Pb2ClF5 (I4mm); optPBE-vdW; theoretical Eg: 2.1 eV
cubic HgTe (F-43m, no. 216), pressure: 4 GPa; Stillinger-Weber (force field); mean atomic volume: 31 Å³ per atom [measured: HgTe (F-43m) at ambient pressure: volume = 33.70 Å³/atom (diffraction)]
GeSi7 (Cmm2); HSE06; theoretical Eg: 0.8 eV
rhombohedral ZrSi3CGe3 (R3m, no. 160); MACE-MPA-0 (machine-learned potential) (remark: without LO-TO splitting); highest optical phonon frequency at Γ: 479 cm-1
rhombohedral ZrRuSi2 (R-3m, no. 166); PBEsol; mean atomic volume: 15 Å³ per atom
tetragonal TaNb3Se2 (P4mm, no. 99); rVV10; mean atomic volume: 20 Å³ per atom
trigonal BaPtBiO6 (P312, no. 149), -1% uniaxial deformation along [11-20]; r²SCAN; strain averaged over the two transverse directions: 0.407 %
tetragonal CdZnSSe (P-4m2, no. 115); HSE06; theoretical Eg: 2.1 eV [measured: Cd0.5Zn0.5S0.5Se0.5 (wurtzite, P63mc): band gap = 2.45 eV (film, 300 K, optical transmission)]
orthorhombic KLi2SbSe2S2 (Fmm2, no. 42); HSE06; theoretical Eg: 2.8 eV
tetragonal CdHg4Se5 (I-4, no. 82); PET-OMAD-S (machine-learned potential); formation enthalpy: -0.3 eV per atom
tetragonal LaYAuZn (P4mm, no. 99); LAK; N(E) within ~0.2 eV of EF: 0.788 states/eV per atom; average electron speed at the Fermi level: 3.295 10⁵ m/s
tetragonal InAl4Sb5 (I-4, no. 82); MACE-MPA-0 (machine-learned potential) (remark: without LO-TO splitting); highest optical phonon frequency at Γ: 281 cm-1
tetragonal PtAlSi (P4/nmm, no. 129); SevenNet-0 (machine-learned potential); formation enthalpy: -0.8 eV per atom
cubic IrPdCuGa (F-43m, no. 216), ε_biax = -2% in the (001) plane; PET-MAD-S 1.6 (machine-learned potential); lowest zone-centre optic mode frequency (negative when imaginary): 136.9 cm-1
monoclinic CoZnSi (P2_1/m, no. 11); r²SCAN; Debye temperature from elastic wave velocities: 471.4 K
tetragonal YZn3Al4 (P4/mmm, no. 123); HSEsol; N(E) within ~0.2 eV of EF: 0.141 states/eV per atom
tetragonal Li2InGaSe4 (I-4, no. 82); evGW0@r2SCAN; theoretical lowest direct band-gap energy E_dir: 3.509 eV
monoclinic ZrWS4 (P2/m, no. 10); optB88-vdW; mean atomic volume: 20 Å³ per atom
orthorhombic Al3Ga2PAs4 (Imm2, no. 44), pressure: 2 GPa; PBEsol+D3; mean atomic volume: 22 Å³ per atom
rhombohedral NaFeS3 (R-3, no. 148), ε_biax = +1% in the (0001) plane; r²SCAN; E_strained − E_unstrained: 1.680 meV per atom; avg. in-plane stress (+ = tension): 1.383 GPa
monoclinic Na2Li2SnO4 (C2/m, no. 12); r2SCAN+D3(BJ)-ATM; average electron effective mass: 0.40 m_0
orthorhombic TiWB2 (Amm2, no. 38); LDA; theoretical Eg: 0.0 eV
orthorhombic Hf2Nb2C3N (Pmmm, no. 47); PET-OMAD-S (machine-learned potential); formation enthalpy: -1.0 eV per atom
Ti2VC (P63/mmc); r2SCAN+D3(BJ); formation enthalpy: -0.4 eV per atom